Simulation summary

[HSE06] wurtzite-type AlN with calcium substituted on 16.7% and zirconium on 16.7% of the cation sites, zero external stress, random alloy modelled by one Al32Ca8Zr8N48 SQS (remark: not checked against measurements): a lattice parameter = 3.307 Å, c lattice parameter = 5.146 Å
[r²SCAN] cubic Ni4ZnZr [F-43m]: unit-cell parameter a = 6.711 Å [lab value: a = 6.792 Å (powder, X-ray diffraction)]
[LDA] AlN in the NaCl (B1) structure containing 4.17% magnesium and 2.08% tantalum on the metal sites, zero external stress, random alloy modelled by one Al45Mg2TaN48 SQS (remark: not checked against measurements): a lattice parameter = 4.034 Å
[r²SCAN+rVV10] polar orthorhombic (Pca21) ZrO2 with Sr on 3.12% of the cation sites and compensating vacancies on 1.56% of the O sites, (001) layer biaxially strained by -1%, one Zr31SrO63 quasirandom cell, no configurational averaging (remark: not checked against measurements): a lattice parameter = 5.229 Å, b-axis length = 5.015 Å, c lattice parameter = 5.140 Å
[LDA] polar orthorhombic (Pca21) Hf0.5Zr0.5O2 with Gd on 6.25% of the cation sites and compensating vacancies on 1.56% of the O sites, (001) layer biaxially strained by -1%, one Hf15Zr15Gd2O63 quasirandom cell, no configurational averaging (remark: not checked against measurements): a lattice parameter = 5.161 Å, b-axis length = 4.965 Å, c lattice parameter = 5.082 Å
[r²SCAN+rVV10] wurtzite AlN with B on 4.17% of the cation sites, (0001) film at -2% biaxial strain, one quasi-random Al46B2N48 cell (remark: not checked against measurements): a lattice parameter = 3.021 Å, c lattice parameter = 4.993 Å
[r²SCAN] wurtzite-type GaN with beryllium substituted on 8.33% and zirconium on 8.33% of the cation sites, zero external stress, random alloy modelled by one Ga40Be4Zr4N48 SQS (remark: not checked against measurements): a lattice parameter = 3.195 Å, c lattice parameter = 5.160 Å
[PBEsol] polar orthorhombic (Pca21) Hf0.5Zr0.5O2 with Be on 3.12% of the cation sites and compensating vacancies on 1.56% of the O sites, (001) layer biaxially strained by -2%, one Zr16Hf15BeO63 quasirandom cell, no configurational averaging (remark: not checked against measurements): a lattice parameter = 5.132 Å, b-axis length = 4.932 Å, c lattice parameter = 5.141 Å
[HSE06] polar o-phase (Pca21) Hf0.25Zr0.75O2 containing uncompensated O vacancies at a site concentration of 4.69%, zero external stress, random alloy modelled by one Zr24Hf8O61 SQS (remark: not checked against measurements): a lattice parameter = 5.257 Å, b-axis length = 5.055 Å, c lattice parameter = 5.053 Å
[r²SCAN] wurtzite-type AlN with calcium substituted on 4.17% and tantalum on 2.08% of the cation sites, zero external stress, random alloy modelled by one Al45Ca2TaN48 SQS (remark: not checked against measurements): a lattice parameter = 3.144 Å, c lattice parameter = 5.013 Å
[r²SCAN] AlCNb2 MAX phase: unit-cell parameter a = 3.1052 Å, unit-cell parameter c = 13.949 Å [lab value: a = 3.107, c = 13.888 Å (X-ray diffraction)]
[r²SCAN] ytterbium-doped AlN, hexagonal BN-like polymorph with planarity enforced, 4.17% cation-site doping, zero external stress, random alloy modelled by one Al46Yb2N48 SQS (remark: not checked against measurements): a lattice parameter = 3.320 Å, c lattice parameter = 4.186 Å
[LDA] Ga-doped rutile TiO2 with 1 Ga replacing Ti and 1 interstitial Li per 8 formula units, lowest-energy config. found, stress = 0, SG P-1, ideal rutile axes a ≤ b (remark: not checked against measurements): unit cell parameter a = 4.518 Å, cell length b = 4.652 Å, unit cell parameter c = 2.912 Å, V_cell/Z = 30.59 Å^3, maximum angular distortion of the unit cell from 90° = 0.3 °
[r²SCAN] wurtzite-structure Ga0.75Sc0.25N with 16.7% of its cation sites occupied by Y, zero external stress, random alloy modelled by one Ga28Sc12Y8N48 SQS (remark: not checked against measurements): a lattice parameter = 3.397 Å, c lattice parameter = 5.220 Å
[r²SCAN+rVV10] Ruddlesden-Popper Sr2TiO4 with Ti-site Sn substitution (x = 2/4 per formula unit), lowest arrangement found, stress-free, space group Cmmm, the ideal Ruddlesden-Popper cell's axes a ≤ b (remark: not checked against measurements; its symmetry isn't settled): unit cell parameter a = 3.956 Å, cell length b = 3.956 Å, unit cell parameter c = 12.589 Å, V_cell/Z = 98.50 Å^3, average M–X–M angle between connected octahedra = 180.0 °
[r²SCAN+rVV10] In-doped zinc-blende ZnO (4.17% of cation sites) with 2.08% compensating cation vacancies, zero external stress, random alloy modelled by one Zn45In2O48 SQS (remark: not checked against measurements): a lattice parameter = 4.556 Å